Calculated properties

indium metal (In) (#229), (1 1 1)-oriented surface, 20.4 Å thin film by GGA-PBEsol (remark: doubtful) => surface energy σ 0.40 J m-2; vs expt.: In (I4/mmm): mean surface energy = 0.63 J/m² (generally measured just below the melting point)
BaInBO3F2 (P-62c), neutral In vacancy, 48-atom cell by r²SCAN => cell spin magnetic moment 3 μ_B, largest on-site spin moment 0.435 μ_B
LiPd2Cu (Fm-3m), In substituting for Pd, 1 in 16 by GGA-PBE => lattice parameter along the a axis 6.034 Å, average bond length at the dopant site (8 nearest neighbors) 2.704 Å, volume change per atom 1.232 %
(1 1 0) monoclinic Cr3Te4 surface, 11.2 Å thin film by GGA-PBEsol => mean nearest-neighbor separation 2.651 Å, geometric slab thickness excluding atomic radii 10.09 Å, smallest interatomic separation 2.593 Å
TaNb3Ru4 (Cmmm), (010) surface, 18.0 Å film by RPBE (remark: doubtful: it includes the strain energy of another functional's geometry) => surface energy σ 2.80 J m-2
(0 1 0) Sn3SiGe2C6 surface (#8), 15.3 Å thin film by HSE06@PBE => electron affinity (EA) 4.29 eV
Hf2SnS6 (#12) by r²SCAN (remark: doubtful: it includes the strain energy of another functional's geometry) => formation enthalpy -1.36 eV atom⁻¹
LaCo2As2 (#139) by GGA-PBE => calculated E_gap 0.00 eV
WTiTe4 (P-6m2), Br substituting for Te (next to 3 W), 1 in 16 by rev-vdW-DF2 => lattice parameter along the a axis 3.603 Å, c-axis length 13.79 Å, average bond length at the dopant site (3 nearest neighbors) 2.634 Å, volume change per atom -1.184 %
(0 1 0) AgBi2S3Br surface (#11), 10.0 Å thin film by rSCAN => ionization energy 5.50 eV
(11-20) LaY surface (#160), 5.5 Å thin film by GGA-PBEsol => work function φ 2.06 eV
wurtzite AlAs (P63mc), (10-10) surface, 3.5 Å film by LAK => electron affinity (EA) 2.90 eV; vs expt.: AlAs (F-43m): electron affinity = 3.5 eV (300 K)
Ti (Fm-3m), (110) surface, 7.2 Å film by GGA-PBEsol => density of states within about 0.2 eV of the Fermi energy 1.638 states/eV per atom
LiAg (#156) by BLYP => density of states within about 0.4 eV of the Fermi energy 0.325 states/eV per atom
ordered Sn0.5Ge0.5S0.5Se1.5 (#156), neutral sulfur on the tin site, 24-atom simulation cell, with respect to the elemental phases by r²SCAN (remark: doubtful: it includes the strain energy of another functional's geometry) => formation energy E_f 2.82 eV
(11-20) AlBN2 surface (#156), 7.2 Å thin film by HSE06@PBE => calculated E_gap 3.63 eV
ordered Ta0.5Nb0.5N (#8), antimony incorporated on the niobium sublattice (site 1 of 2), 1/6 substitution by PET-OMat-S (machine-learned potential) => substitutional energy 5.34 eV
(10-10) NiAs-type SnCu surface, 10.7 Å thin film by MACE-MPA-0 (machine-learned potential) => surface energy σ 0.64 J m-2
CoNiAl2 (P4/mmm), Ga substituting for Co, 1 in 8 by GGA-PBEsol => density of states within about 0.4 eV of the Fermi energy 0.488 states/eV per atom, electron spin polarization in an energy window around EF -1.76 %, cell spin magnetic moment 2.151 μ_B, largest on-site spin moment 0.454 μ_B
(0 0 1) C11b Hf2Cu surface, 16.8 Å thin film by GGA-PBEsol => work function φ 4.02 eV
InCu3O2 (#166) by MACE-MPA-0 (machine-learned potential) => mean atomic volume 16.0 Å^3/atom
ordered In0.75Ga0.25Se0.75S0.25 (#156), nitrogen incorporated on the sulfur sublattice, at a (0001) biaxial strain of -3% (ordered structure's axes), site fraction 1/4 by PBE+D3(BJ) => substitutional energy 2.80 eV
ordered W0.5Mo0.5Te2 (#8), atomically thin sheet, 3-layer slab by HSE06@PBE (remark: doubtful) => electron affinity (EA) 3.55 eV
SnSb2S2Te2 (R3m), Se substituting for Te (3-fold site), 1 in 8 by TPSS (remark: doubtful: it includes the strain energy of another functional's geometry) => substitutional energy -0.13 eV
TaS2 (R-3m) by LDA => mean atomic volume 18.4 Å^3/atom; vs expt.: TaS2 (Fmm2): volume = 35.06 Å³/atom (diffraction)
copper indium oxide (CuInO2) (#156), (11-20)-oriented surface, 8.6 Å thin film by revPBE+D3(BJ) (remark: doubtful: it includes the strain energy of another functional's geometry) => surface energy σ 0.88 J m-2
(11-20) RbTlSnF6 surface (#156), 9.3 Å thin film by GGA-PBE => calculated lowest direct band-gap energy E_dir 4.884 eV
titanium monosilicide (TiSi) (#65), (1 0 0)-oriented surface, 10.9 Å thin film by GGA-PBEsol (remark: doubtful) => density of states within about 0.2 eV of the Fermi energy 0.647 states/eV per atom
Nb2AlC MAX phase (#194), with -0.75% equibiaxial strain parallel to (0001) in the ordered crystal's frame by GGA-PBE => lattice parameter along the a axis 3.093 Å, c-axis length 14.01 Å; vs expt.: unstrained Nb2AlC (P63/mmc): a = 3.107, c = 13.888 Å (X-ray diffraction)
Cu7Ni (#225), neutral nickel on the copper site (next to 12 Cu), 32-atom simulation cell by GGA-PBEsol => mean outward NN displacement Δr around the defect -0.011 Å, maximum host-atom displacement 0.011 Å
LiFeP (#129), chlorine incorporated on the phosphorus sublattice, 1/8 substitution by LDA (remark: doubtful: it includes the strain energy of another functional's geometry) => substitutional energy 1.06 eV
gallium monophosphide (GaP), (1 1 0)-oriented surface, 13.5 Å thin film by rSCAN => electron affinity (EA) 4.42 eV; vs expt.: electron affinity = 3.74 eV ((110) face, photoemission ionisation energy less the band gap)